DFT results

r2SCAN+rVV10 gives YSeS (space group P2_1/c) a theoretical density of 5.19 g/cm³, an energy relative to competing phases of 27 meV atom⁻¹, a cohesive energy (E_coh) of 5.31 eV per atom and an electronic density of states at the Fermi level N(EF) of 0.08 per eV per atom.
r²SCAN gives TlSbO3 (space group Fd-3m) a volume of 14.9 Å^3/atom. When TlSbO3 (P6322) is measured, the volume is 17.40 Å³/atom (diffraction).
r2SCAN+D4, averaged at 300 K predicts that NbTe4I (space group P-1) has an avg. mh* of 0.90 m0.
r²SCAN predicts that Tl4Dy (space group Cmmm) (remark: 4f levels left out) has a calculated band-gap energy of 0.00 eV.